First-principles data

Calculations on SrEu(SO3)2 in Pm with r2SCAN+rVV10 yield a mean atomic volume of 13.7 Å³/atom.
Calculations on TcBr3 in C2/c with r2SCAN+rVV10 yield a mean atomic volume of 25.8 Å³/atom. In experiments on TcBr3 (Pmmn), the volume is 26.39 Å³/atom (149 K, diffraction).
With r²SCAN, we obtain for In17Mo4S32 in R3m (remark: the magnetic order is undecided) a maximum local magnetic moment of 0.18 μB and a saturation magnetization of 0.01 T.
With r²SCAN, we obtain for CuPt3O6 in Cmmm a crystal density of 11.06 g cm⁻³, a decomposition energy (negative if stable) of -9 meV/atom, a cohesive energy of the solid of 4.45 eV/atom and a DOS(EF) of 0.16 per eV per atom.
Calculations on Pd2SbSe3 in P2_1 with r²SCAN yield a shear elastic modulus of 21 GPa and an E-modulus of 58 GPa.
With r²SCAN, we obtain for Ba5Ca2Th2O11 in I4/mmm an E_form of -3.20 eV/atom.
With r²SCAN, we obtain for LiSn3 in Pm-3m a net magnetization of 0.00 μ_B/atom.
Calculations on Rb2LiAlF6 in Fm-3m with r²SCAN yield a crystal density of 4.02 g cm⁻³ and a cohesive energy of the solid of 4.64 eV/atom.
With DD-RSH-CAM with spin-orbit coupling, we obtain for Rb2NaBiBr6 in Fm-3m a theoretical DD-RSH-CAM Eg(min. direct) − Eg(fundamental) of 0.32 eV.
Calculations on NiP3O9 in P1 with r²SCAN yield an E_form of -2.01 eV/atom.
Calculations on NiPO4 in Cmcm with r2SCAN+U yield a mean atomic volume of 10.5 Å³/atom.
Calculations on NaCuFeF6 in C2/c with PBE yield a crystal density of 3.76 g cm⁻³, a decomposition energy (negative if stable) of 50 meV/atom and a cohesive energy of the solid of 3.89 eV/atom.
With r2SCAN+U, we obtain for RbCr2F6 in P2/m a crystal density of 3.89 g cm⁻³, a decomposition energy (negative if stable) of 12 meV/atom and a DOS(EF) of 0.07 per eV per atom.
Calculations on SrB2O4 in C2/c with r2SCAN+rVV10 yield a mean atomic volume of 12.0 Å³/atom. In experiments on SrB2O4 (Pbcn), the volume is 12.26 Å³/atom (293 K, diffraction).
Calculations on RaSrAt4 in Pm with r2SCAN+rVV10 yield an E_form of -1.69 eV/atom.
Calculations on Ni2P2O7 in C2/m with r2SCAN+rVV10 yield a maximum local magnetic moment of 1.69 μB, a saturation magnetization of 0.00 T and an energy gain of the FM state over the most stable alternative spin configuration of -8 meV per magnetic atom.
With r²SCAN, we obtain for W3Re3Os2Al8 in P4mm a mean atomic volume of 14.4 Å³/atom.
With HSE06+D3, we obtain for SrMg2N2 in P-3m1 a net magnetization of 0.00 μ_B/atom.
With r²SCAN, we obtain for Ba2LuO3Cl in P4/nmm a net magnetization of 0.00 μ_B/atom.
Calculations on KInTe in P63/mmc with r²SCAN yield a crystal density of 4.47 g cm⁻³ and a cohesive energy of the solid of 2.49 eV/atom.
With r²SCAN, we obtain for Ca3Rh4CdIn2 in P-1 (spin-restricted) a crystal density of 6.77 g cm⁻³, a cohesive energy of the solid of 3.84 eV/atom and a DOS(EF) of 0.42 per eV per atom.
Calculations on BaMnIrO6 in Ima2 with r2SCAN+U yield a net magnetization of 0.04 μ_B/atom.
Calculations on Cr2CH2 in P-3m1 with r2SCAN+rVV10 yield a net magnetization of 0.00 μ_B/atom.
Calculations on BaMg(CO3)2 in R-3m with HSE06 yield a theoretical minimum direct band gap of 6.13 eV, a crystal density of 3.82 g cm⁻³ and a decomposition energy (negative if stable) of 5 meV/atom. In the lab, BaMg(CO3)2 (norsethite, R32) shows a density of 3.838 g/cm³ (298 K, X-ray).